Simulation summary

## ordered CuGa0.5Al0.5Te2 in I-4
PBEsol+D3 results
volume: 26.8 Å^3/atom

## MoS3SeSn in P3m1
rVV10 results
volume: 22.0 Å^3/atom

## ordered Mg0.5Zn0.5Se0.5Te0.5 in Pmm2
DFT (r2SCAN) results
volume: 27.6 Å^3/atom

## Al4Zn in R-3m
PET-OMat-S (machine-learned potential) results
volume: 16.2 Å^3/atom

## Si2VW in Pmmm
DFT-PBEsol results
volume: 13.5 Å^3/atom

## Mn2O4Sr in C2/c, +0.5% [100] uniaxial strain
PET-OMat-S (machine-learned potential) results
volume: 13.3 Å^3/atom

## Ga2TeSe in P3m1, P3m1 order with 10% unlike pairs
PET-OMAD-S+D3(BJ) (machine-learned potential) results
volume: 25.3 Å^3/atom

## BaS3Ta in P63/mmc
DFT-PBEsol results
volume: 22.4 Å^3/atom
measured: volume 23.31 Å³/atom (diffraction)

## AsLi6O8Sb in P2
DFT-PBEsol results
volume: 8.9 Å^3/atom

## Mo, at a pressure of 6 GPa
DFT (r2SCAN) results
volume: 15.4 Å^3/atom
measured: Mo (Im-3m) at ambient pressure: volume 15.57 Å³/atom (diffraction)

## AlN
r2SCAN+SOC results
volume: 10.4 Å^3/atom
measured: volume 10.43 Å³/atom (diffraction)

## cubic CsPbBr3 in Pm-3m, -0.8% uniaxial strain along [111]
DFT-PBE results
volume: 43.3 Å^3/atom
measured: unstrained CsPbBr3 (Pm-3m): volume 40.45 Å³/atom (diffraction)

## HfZrTi2Si8 in Amm2, +1% biaxial strain in the (001) plane
DFT (r2SCAN) results
volume: 15.5 Å^3/atom

## B2 CoAl in Pm-3m
DFT-PBEsol results
volume: 11.2 Å^3/atom

## L10-ordered GaMn
CHGNet 0.3.0 (machine-learned potential) results
volume: 13.7 Å^3/atom

## Cl2IK3 in P-6m2, at a pressure of 4 GPa
SevenNet-l3i5+D3(BJ) (machine-learned potential) results
volume: 29.5 Å^3/atom

## ordered MoS1.75Se0.25 in Cm, ε_biax = +1.6% in the (100) plane
PBE+D3(BJ) results
volume: 18.0 Å^3/atom

## Cr2O3 in R-3c
rigid-ion Morse (force field) results
volume: 9.8 Å^3/atom
measured: volume 9.62 Å³/atom (diffraction)

## Be3O4Zn in I-42m, ε_biax = +1% in the (001) plane
PET-MAD-S 1.6 (machine-learned potential) results
volume: 8.0 Å^3/atom

## ScY in P-6m2, ε_biax = +1.2% in the (0001) plane
DFT-PBEsol results
volume: 27.9 Å^3/atom

## rutile O2Sn in P42/mnm, +1.5% [001] uniaxial strain
rigid-ion Morse (force field) results
volume: 12.0 Å^3/atom
measured: unstrained O2Sn (P42/mnm): volume 11.91 Å³/atom (diffraction)

## ordered W0.5Mo0.5N in P3m1, +2.25% [0001] uniaxial strain
DFT (r2SCAN) results
volume: 11.8 Å^3/atom

## BaSrHfSnO6 in F-43m
LAK results
volume: 14.2 Å^3/atom

## Fe6PtCo in P4/mmm, -3% biaxial strain in the (110) plane
EAM (force field) results
volume: 11.3 Å^3/atom

## CaF4Mg in Cmc21, at a pressure of 8 GPa
PET-OMat-S+D3(BJ) (machine-learned potential) results
volume: 11.5 Å^3/atom

## Hf2O9Pb3Zr in P4/mmm
DFT (r2SCAN) results
volume: 14.1 Å^3/atom

## Al2C4Mo3Ti3 in P3m1
DFT-PBEsol results
volume: 12.1 Å^3/atom

## Ca3F8Pb in Pm-3m
DFT-PBE results
volume: 15.0 Å^3/atom

## MnP-type NiSi in Pnma
DFT (r2SCAN) results
volume: 11.9 Å^3/atom
measured: volume 12.10 Å³/atom (diffraction)

## TaW2ReS8 in P-6m2
PBE+D3(BJ) results
volume: 17.7 Å^3/atom

## TeZn in P63mc, ε_biax = -2% in the (0001) plane
Stillinger-Weber (force field) results
volume: 27.8 Å^3/atom
measured: unstrained TeZn (F-43m): volume 28.22 Å³/atom (diffraction)

## anti-Ruddlesden–Popper Bi2Ca4O, -1.5% [001] uniaxial strain
DFT-PBEsol results
volume: 25.6 Å^3/atom